{"compound": "NiPdCo4", "space_group": "P-6m2, No. 187", "method": "r²SCAN", "magnetic moment [μB per atom]": 1.4}
{"compound": "Si2HCl5", "space_group": "P21/c, No. 14", "method": "r2SCAN+D3(BJ)", "theoretical smallest direct gap [eV]": 5.295}
{"compound": "Co2LiSbSe4", "space_group": "I-42m, No. 121", "system": "-1% (001) biaxial strain", "method": "GGA-PBEsol", "density of states within about 0.2 eV of the Fermi level [states/eV per atom]": 0.822, "energy relative to the unstrained cell [meV/atom]": 0.497, "mean in-plane stress, positive in tension [GPa]": -0.384}
{"compound": "BaCu4P2", "space_group": "R-3m", "system": "-1% biaxial strain in the (0001) plane", "method": "r²SCAN", "density of states within about 0.2 eV of the Fermi level [states/eV per atom]": 0.247, "energy relative to the unstrained cell [meV/atom]": 2.302, "mean in-plane stress, positive in tension [GPa]": -2.141}
{"compound": "Au4CaP2", "space_group": "R-3m, No. 166", "method": "PET-MAD-S 1.6 (machine-learned potential)", "lowest optical phonon at the zone centre (negative if imaginary) [cm⁻¹]": -53.69}
{"compound": "AuLaSe2", "space_group": "Pc, No. 7", "system": "at the lattice parameters of LaAuS2", "method": "HSE06", "remark": "doubtful: a control may not isolate what it is meant to, or may not be quite as described", "theoretical band gap [eV]": 2.2}
{"compound": "Zn5PbSe6", "space_group": "P3m1, No. 156", "method": "r²SCAN", "density [g/cm³]": 5.609, "mean distance to the nearest neighbour [Å]": 2.491, "lattice constant a [Å]": 4.040, "lattice constant c [Å]": 21.11, "mean distance from the Se site to its first shell of neighbours [Å]": 2.464}
{"compound": "Rh6Hf2C", "space_group": "Fm-3m, No. 225", "method": "GGA-PBEsol", "theoretical band gap [eV]": 0.0}
{"compound": "ordered HgSn0.5Si0.5As2", "space_group": "Aem2, No. 39", "method": "GGA-PBEsol", "formation energy [eV per atom]": 0.0}
{"compound": "SnCr2CdO6", "space_group": "R3, No. 146", "method": "GGA-PBEsol", "remark": "without LO-TO splitting", "highest zone-center phonon [cm⁻¹]": 604}
{"compound": "ordered NbPtS3Te0.5Se0.5", "space_group": "Cm, No. 8", "method": "HSE06", "theoretical band gap [eV]": 0.0}
{"compound": "RbO4Cl", "space_group": "P42/nmc", "system": "on the lattice of CsO4Cl", "method": "r2SCAN+D4", "theoretical smallest direct gap [eV]": 6.069}
{"compound": "hexagonal SrNiO3", "space_group": "P63/mmc", "method": "r²SCAN", "median energy of the optical transitions [eV]": 3.472}
{"compound": "Hf2Si2CGe3", "space_group": "Cmm2", "method": "PET-OMAD-S (machine-learned potential)", "formation energy [eV per atom]": 0.1}
{"compound": "AlWO4", "space_group": "P-421m, No. 113", "method": "GGA-PBEsol", "density of states within about 0.4 eV of the Fermi level [states/eV per atom]": 0.562, "energy relative to the Cmmm order [meV/atom]": 92.56}
{"compound": "TaCo2Sr5O10", "space_group": "P1, No. 1", "method": "r²SCAN", "magnetic moment [μB per atom]": 0.3}
{"compound": "TlNO2", "space_group": "P3121", "system": "+2.4% biaxial strain in the (0001) plane, other dimensions held", "method": "GGA-PBEsol", "electron effective mass [electron masses]": 1.10}
{"compound": "AuPd2Lu2YMg3", "space_group": "Amm2, No. 38", "method": "HSE06", "remark": "doubtful: it includes the strain energy of another functional's geometry", "formation energy [eV per atom]": -0.7}
{"compound": "ordered PbS0.375Se0.5Te0.125", "space_group": "P4/mmm, No. 123", "method": "PET-OMat-S (machine-learned potential)", "volume [Å³ per atom]": 30}
{"compound": "PbSiP2", "space_group": "I-42d, No. 122", "method": "HSE06", "theoretical band gap [eV]": 0.3}
{"compound": "AgI3", "space_group": "R-3m, No. 166", "method": "MS0", "volume [Å³ per atom]": 40}
{"compound": "PtVTe4", "space_group": "P2/m, No. 10", "method": "r2SCAN+D3(BJ)", "formation energy [eV per atom]": -0.4}
{"compound": "CrCoY2O6", "space_group": "R-3, No. 148", "method": "r²SCAN", "largest spin moment on one atom [μB]": 2.908}
{"compound": "Hf8Ni", "space_group": "I4/mmm", "method": "r²SCAN", "density [g/cm³]": 13.30, "mean distance to the nearest neighbour [Å]": 2.922, "lattice constant a [Å]": 10.69, "lattice constant c [Å]": 3.248, "mean distance from the Hf site to its 14 nearest neighbours [Å]": 3.206}
{"compound": "Ni6GaAl5", "space_group": "Cmmm", "method": "r2SCAN+rVV10", "density of states within about 0.4 eV of the Fermi level [states/eV per atom]": 0.437}
{"compound": "NbTi5C3", "space_group": "P31m, No. 157", "method": "r2SCAN+D3(BJ)+SOC", "density of states within about 0.2 eV of the Fermi level [states/eV per atom]": 0.765}
{"compound": "Ag6CaGe2", "space_group": "P4/mmm, No. 123", "system": "biaxially strained by +2% in the (001) plane, cell otherwise fixed", "method": "r²SCAN", "density of states within about 0.2 eV of the Fermi level [states/eV per atom]": 0.264, "energy relative to the unstrained cell [meV/atom]": 7.695, "mean in-plane stress, positive in tension [GPa]": 3.030}
{"compound": "TaSnVS6", "space_group": "Cm, No. 8", "method": "vdW-DF-cx", "theoretical band gap [eV]": 0.0}
{"compound": "Zr8In4Zn3Ga", "space_group": "I4/mmm", "method": "PET-OMat-S (machine-learned potential)", "formation energy [eV per atom]": -0.3}
{"compound": "Ti4MoPt3", "space_group": "P4/mmm", "method": "GGA-PBEsol", "density of states within about 0.2 eV of the Fermi level [states/eV per atom]": 1.085}
{"compound": "WO3", "space_group": "P-421m, No. 113", "experiment": "WO3 (P21/c): volume = 13.22 Å³/atom (diffraction)", "method": "r²SCAN", "volume [Å³ per atom]": 14}
{"compound": "Ga2PAs", "space_group": "P3m1", "method": "GFN1-xTB (tight binding)", "lowest optical phonon at the zone centre (negative if imaginary) [cm⁻¹]": 45.34}